Q: What does DFT-PBE give for the (110) surface of LaSO [Cmce] (10.9 Å film)?
A: The ⟨d$_{NN}$⟩ is 2.231 Å, the vertical distance between the film's topmost and bottommost nuclei is 9.951 Å and the smallest interatomic separation is 2.115 Å.

Q: What does DFT-PBE give for ordered AlSb$_{0.5}$P$_{0.5}$ (11$\bar{2}$0) [#160] (8.2 Å thick film)?
A: The E$_{vac}$ − E$_{CBM}$ is 4.09 eV.

Q: What does DFT-PBE give for Sc$_{3}$HfN$_{4}$ [#221]?
A: The G$_{Hill}$ is 171.5 GPa, the E$_{Hill}$ is 408.1 GPa, the highest Γ-point phonon frequency of the simulation cell is 524.9 cm-1, the alloy formation enthalpy from the Fm$\bar{3}$m parent compounds HfN and ScN is -74.01 meV per atom, the Poisson's ratio (Voigt–Reuss–Hill average) is 0.190 and the speed of sound (longitudinal, polycrystalline) is 8.191 km s⁻¹.

Task: estimate the DFT-PBEsol result for a neutral Ge monovacancy (VGe) (site 1 of 2) in ordered Ge$_{0.3}$Si$_{0.7}$ [#44] (30-atom simulation cell).
Answer: average outward displacement of the defect's nearest neighbors -0.391 Å and maximum host-atom displacement Δr$_{max}$ 0.523 Å

Task: estimate the DFT-r2SCAN result for Nb$_{2}$CN [#123] (remark: doubtful).
Answer: density of states N(E) averaged over approximately E$_{F}$ ± 0.4 eV 0.439 states/eV per atom

Task: estimate the DFT-PBEsol result for ordered Mg$_{0.5}$Zn$_{0.5}$O [#115].
Answer: compression modulus 131 GPa

Task: estimate the DFT-PBE result for zinc-blende GaN.
Answer: V/N 11.8 A^3/atom
In the lab, GaN (P63mc) shows a volume of 11.52 Å³/atom (diffraction).

Task: estimate the optB88-vdW result for IrBa$_{2}$O$_{4}$ (001) [#139] (19.6 Å thick film).
Answer: workfunction 2.09 eV

Task: estimate the DFT-PBE result for hcp Al (10$\bar{1}$0) (19.7 Å thick film).
Answer: density of states N(E) averaged over approximately E$_{F}$ ± 0.4 eV 0.425 states/eV per atom

Task: estimate the PET-MAD-S 1.6 (machine-learned potential) result for a neutral Te antisite on the Pt site (TePt) (next to 1 S, 3 Se and 2 Te) in Pt$_{2}$SSe$_{2}$Te [#8] (36-atom cell, μ$_{i}$ = μ$_{i}$(pure element)) (remark: doubtful: it relaxed to a cell whose proportions differ from the given one's by over 8%).
Answer: defect formation energy 1.96 eV

Task: estimate the DFT-PBE result for Pb substituting for In in Ga2AlInO6 [R3] (1 in 4).
Answer: total magnetic moment per cell 0.926 Bohr magnetons and largest local spin magnetic moment μ$_{spin}$ 0.208 Bohr magnetons

Q: What does SevenNet-0 (machine-learned potential) give for NbHfC$_{2}$ [#123]?
A: The V/N is 11.9 A^3/atom.

Task: estimate the DFT-PBEsol result for a neutral N monovacancy (VN) in tetragonal LiH$_{2}$N (32-atom simulation cell).
Answer: average outward displacement of the defect's nearest neighbors -0.488 Å and maximum host-atom displacement Δr$_{max}$ 1.368 Å

Q: What does rev-vdW-DF2 give for a 2D sheet of VMoTe$_{4}$ [#51] (1-layer)?
A: The density of states N(E) averaged over approximately E$_{F}$ ± 0.2 eV is 0.680 states/eV per atom.

Q: What does PBE+D3 give for the neutral Na self-interstitial ($\mathrm{Na_{i}}$) in sulfohalite (Na$_{6}$S$_{2}$O$_{8}$FCl) (36-atom cell, μ$_{i}$ = μ$_{i}$(pure element)) (remark: doubtful: it includes the strain energy of another functional's geometry)?
A: The defect formation energy is 2.55 eV.

Task: estimate the DFT-r2SCAN result for AlGaBi$_{2}$Sb$_{4}$ [#121].
Answer: V/N 36.0 A^3/atom